DFT results

Q: What does PBEsol give for SrAuSn$_{3}$ (I4mm, #107)?
A: The heat of formation is -0.48 eV/atom.

Q: What does WC give for Pt$_{3}$Ag (P$\bar{6}$m2, #187)?
A: The atomic volume is 15.5 Å^3/atom.
Experimentally, Pt3Ag (Pm-3m) has a volume of 14.83 Å³/atom (diffraction).